Calculated properties

NbSi2N4 (P63/mmc) / r2SCAN / bulk elastic modulus 106 GPa
C40 VSi2 (P6222) / r2SCAN / bulk elastic modulus 188 GPa [expt.: bulk modulus = 167.2 GPa (single crystal, Hill average of measured single-crystal elastic constants)]
orthorhombic Cd3MnO4 (Cmmm, #65) / r2SCAN+U / bulk elastic modulus 152 GPa
YBeAl (P-6m2) / PBEsol / bulk elastic modulus 79 GPa
tetragonal Re4Al7Ge (P4mm, #99) / r2SCAN / bulk elastic modulus 192 GPa
Nb2O5 (P21/c) / r2SCAN / bulk elastic modulus 136 GPa
Sb2O3Cl3 (R32) / r2SCAN+rVV10 / bulk elastic modulus 45 GPa
tetragonal FeAl (iron monoaluminide) (P4/mmm, #123) / r2SCAN / bulk elastic modulus 110 GPa [expt.: FeAl (B2, Pm-3m): bulk modulus = 152 GPa]
BaBi2O4 (C2/c) / r2SCAN+rVV10 / bulk elastic modulus 20 GPa
Nb5P3 (I4/mcm) / PBEsol / bulk elastic modulus 221 GPa
rhombohedral GeS (germanium monosulfide) (R-3m, #166) / r2SCAN+rVV10 / bulk elastic modulus 36 GPa [expt.: GeS (alpha-SnS type, Pnma): bulk modulus = 40.7 GPa]
Ti3Nb2CN4 (P-3m1) / r2SCAN / bulk elastic modulus 306 GPa
triclinic MnTiSiO5 (P-1, #2) / r2SCAN+U / bulk elastic modulus 139 GPa
Cu6Pd3Te5 (I4/mmm) / r2SCAN+rVV10 / bulk elastic modulus 90 GPa
Y4O4S3 (Amm2) / r2SCAN / bulk elastic modulus 102 GPa
cubic CuAl5S8 (F-43m, #216) / r2SCAN / bulk elastic modulus 98 GPa
rhombohedral Mg2RuIrO6 (R3, #146) / r2SCAN / bulk elastic modulus 211 GPa
TiPd5Hg2 (P4/mmm) / r2SCAN / bulk elastic modulus 156 GPa
tetragonal PbLa2S4 (I-42d, #122) / r2SCAN+rVV10 / bulk elastic modulus 73 GPa
orthorhombic In2AlAsSe3 (P2221, #17) / r2SCAN+rVV10 / bulk elastic modulus 40 GPa
rhombohedral Co4PtGa5 (R-3m, #166) / r2SCAN / bulk elastic modulus 180 GPa
InGa2P3 (Cmc21) / r2SCAN+rVV10 / bulk elastic modulus 83 GPa
monoclinic Ba3C4N2 (P21/c, #14) / r2SCAN / bulk elastic modulus 55 GPa
orthorhombic Pt2TiO6 (Pnnm, #58) / r2SCAN / bulk elastic modulus 234 GPa